DFT results

## full-Heusler Co2FeGe
r2SCANh results
lattice constant a: 5.696 Å
experiment: a = 5.743 Å (powder X-ray diffraction)

## BaO9Si3Ti [P-6c2]
BLYP results
bulk modulus: 103 GPa
experiment: bulk modulus = 117.9 GPa (benitoite, low-pressure hexagonal, single crystal, single-crystal X-ray diffraction compression)

## CaO5SiSn [C2/c]
r2SCAN+rVV10 results
static dielectric constant: 19.2
experiment: static permittivity = 11.4 (polycrystal, microwave dielectric measurement)

## vanadium(III) oxychloride (VOCl) [Pmmn]
r2SCANh results
spin moment of V: 1.51 μB
experiment: ordered moment = 1.3 μB (for V, 2 K, neutron powder diffraction)

## pyrite FeS2 [Pa-3]
GGA-PBE results
volume: 13.2 Å³/atom
experiment: volume = 13.25 Å³/atom (295 K, diffraction)

## Cr2K3P3S12 [P2_1/c]
vdW-DF-cx results
remark: it relaxed far from the starting structure
spin moment of Cr: 2.62 μB

## beta-gallium(III) selenide [Cc]
rVV10 results
lattice constant a: 6.796 Å
lattice constant b: 11.868 Å
lattice constant c: 6.795 Å
cell angle β: 108.94 degrees
experiment: a = 6.66 Å (diffraction structure determination, on the paper's own axes)

## rock-salt CsH [Fm-3m]
RPBE results
volume: 36.9 Å³/atom
experiment: volume = 32.40 Å³/atom (diffraction)

## rock-salt BaO [Fm-3m]
rVV10 results
bulk modulus: 74 GPa
experiment: bulk modulus = 73.97 GPa (rock salt, 296 K, adiabatic, Hill average of single-crystal constants, ultrasonic pulse)

## Rb2CuCl4 [Cmce]
PBE0 results
volume: 29.8 Å³/atom
experiment: volume = 28.70 Å³/atom (diffraction)

## zincblende indium antimonide
GGA-PBEsol results
elastic constant C33: 61.2 GPa
elastic constant C44: 27.5 GPa
elastic constant C66: 27.5 GPa
experiment: C44 = 30.27 GPa

## GdVO4 [I41/amd]
GGA-PBE results
volume: 14.1 Å³/atom
experiment: volume = 13.86 Å³/atom (293 K, diffraction)

## KO6Os2 [Fd-3m]
r2SCAN+D3 results
lattice constant a: 10.066 Å
experiment: a = 10.099 Å (β-pyrochlore)

## ottemannite tin sesquisulfide [Pnma]
GGA-PBE results
lattice constant a: 9.299 Å
lattice constant b: 3.799 Å
lattice constant c: 14.445 Å
experiment: a = 8.864, b = 3.747, c = 14.02 Å (diffraction, on the paper's own axes)

## ZnTe [F-43m]
GGA-PBEsol results
isotropic shear modulus: 24.1 GPa
isotropic Young's modulus: 62.3 GPa
isotropic Poisson's ratio: 0.293
elastic constant C11: 71.2 GPa
elastic constant C12: 39.7 GPa
elastic constant C13: 39.7 GPa
experiment: shear modulus = 23.5 GPa, Young's modulus = 60 GPa (polycrystal, 298 K), Poisson's ratio = 0.3, C11 = 71.3 GPa (cubic), C12 = 40.78 GPa (cubic, single crystal, 298 K, constant E)

## Ba2In2Se5 [Pbca], geometry: r2SCAN-rVV10
mBJ results
calculated least direct gap: 2.30 eV

## pyrite-type nickel diselenide [Pa-3]
BLYP results
formation energy: -0.13 eV/atom
experiment: formation enthalpy = -108.78 kJ/mol

## BaV2O6·H2O [P212121]
r2SCAN+rVV10 results
bulk modulus: 37 GPa

## K2Hg(CN)4 [Fd-3m]
r²SCAN results
cohesive energy: 4.71 eV per atom

## niobium pentabromide (NbBr5) [P-1]
HSE06+D3 results
formation energy: -0.90 eV/atom
experiment: NbBr5 (phase not stated): formation enthalpy = -556.2 kJ/mol (298 K)

## alpha-NiS [P63/mmc]
HSE results
volume: 14.6 Å³/atom
experiment: volume = 13.60 Å³/atom (diffraction)

## CuAl2O4 [Fd-3m]
revPBE results
spin moment of Cu: 0.62 μB

## thorium oxytelluride (ThOTe) [P4/nmm]
GGA-PBEsol results
volume: 21.0 Å³/atom
experiment: volume = 21.47 Å³/atom (diffraction)

## Ba2InSmTe5 [Cmc2_1]
r2SCAN+rVV10 results
volume: 36.6 Å³/atom
experiment: volume = 35.76 Å³/atom (153 K, diffraction)